With DFT (PBE), we obtain for Ce2CoAgIn in Pmc2_1, orthorhombic (+2% biaxial strain in the (100) plane) a mean density of states in a window of roughly ±0.2 eV centred on E_F of 1.906 states/eV per atom, a spin polarization around the Fermi energy of 19.41 %, a largest local spin magnetic moment μ_spin of 0.215 Bohr magnetons, a ΔE vs. the undeformed cell of 4.109 meV per atom and a ⟨σ_∥⟩ (tension positive) of 1.512 GPa. With r2SCAN meta-GGA, we obtain for a two-dimensional (2D) nanosheet of TiMo2Se6 a mean density of states in a window of roughly ±0.2 eV centred on E_F of 0.243 states/eV per atom. Calculations on a two-dimensional (2D) nanosheet of TiZrPTe2 with DFT (PBEsol) yield a mean density of states in a window of roughly ±0.2 eV centred on E_F of 0.472 states/eV per atom. Calculations on cubic perovskite PbMoO3 with DFT (PBEsol) yield a mean density of states in a window of roughly ±0.2 eV centred on E_F of 0.419 states/eV per atom. Calculations on GeSn2C2 in Imm2, orthorhombic with r2SCAN+rVV10 (remark: doubtful: the average over energy may be far from the value at the Fermi level itself, and can even change the other way) yield a mean density of states in a window of roughly ±0.2 eV centred on E_F of 0.290 states/eV per atom. Calculations on WNiSi4 in R-3m, rhombohedral (at 2.5 GPa) with WC (remark: doubtful) yield a mean density of states in a window of roughly ±0.2 eV centred on E_F of 0.194 states/eV per atom. Calculations on LaPd2Sb2 in P4/nmm, tetragonal (+3.38% shear strain between [110] and [001]) with DFT (PBEsol) (remark: doubtful: the cells may differ in a second way, such as a distortion that only some of them made, so their differences needn't come from the stated change) yield a mean density of states in a window of roughly ±0.2 eV centred on E_F of 0.379 states/eV per atom. With DFT-LDA, we obtain for Ti3SSe5 in P3m1, trigonal a mean density of states in a window of roughly ±0.2 eV centred on E_F of 0.320 states/eV per atom. Calculations on VAl2Ge in P4/mmm with r2SCAN meta-GGA yield a mean density of states in a window of roughly ±0.2 eV centred on E_F of 0.511 states/eV per atom, an average band velocity magnitude at E_F of 4.702 10⁵ m/s, a spin polarization around the Fermi energy of -3.14 % and a largest local spin magnetic moment μ_spin of 1.493 Bohr magnetons. With r2SCAN meta-GGA, we obtain for WMoPt2 in Pm, monoclinic (+3% uniaxial strain along [001]) a mean density of states in a window of roughly ±0.2 eV centred on E_F of 0.728 states/eV per atom, a ΔE vs. the undeformed cell of 11.99 meV per atom and a uniaxial normal stress (compression negative) of 7.662 GPa. Calculations on TaNbCN in P4/mmm, tetragonal (+2.4% biaxial strain in the (001) plane) with DFT (PBEsol) yield a mean density of states in a window of roughly ±0.2 eV centred on E_F of 0.409 states/eV per atom, an average band velocity magnitude at E_F of 8.650 10⁵ m/s, a ΔE vs. the undeformed cell of 29.79 meV per atom and a ⟨σ_∥⟩ (tension positive) of 17.59 GPa. Calculations on Pd2Co3 in I4/mmm with r2SCAN meta-GGA yield a mean density of states in a window of roughly ±0.2 eV centred on E_F of 0.795 states/eV per atom, a spin polarization around the Fermi energy of -62.23 % and a largest local spin magnetic moment μ_spin of 2.090 Bohr magnetons. With WC, we obtain for NbVC in P3m1, trigonal (+4.5% biaxial strain in the (11-20) plane) a mean density of states in a window of roughly ±0.2 eV centred on E_F of 0.542 states/eV per atom. With DFT (PBEsol), we obtain for Au3CdSn in P3m1 (+1.2% shear strain between [11-20] and [0001]) a mean density of states in a window of roughly ±0.2 eV centred on E_F of 0.287 states/eV per atom, a ΔE vs. the undeformed cell of 0.240 meV per atom and a shear stress of 0.312 GPa. With vdW-DF-cx, we obtain for NiPS3 in C2/m, monoclinic (+3% uniaxial strain along [100]) (remark: not the ground state) a mean density of states in a window of roughly ±0.2 eV centred on E_F of 0.623 states/eV per atom, a spin polarization around the Fermi energy of 4.71 % and a largest local spin magnetic moment μ_spin of 0.849 Bohr magnetons. In experiments on unstrained NiPS3 (monoclinic layered honeycomb, C2/m), the ordered moment is 1.05 μB (for Ni, quoted from earlier experiment). Calculations on Nd2Li3Ag in R-3m with DFT (PBEsol) yield a mean density of states in a window of roughly ±0.2 eV centred on E_F of 2.731 states/eV per atom, a spin polarization around the Fermi energy of 73.04 % and a largest local spin magnetic moment μ_spin of 3.395 Bohr magnetons.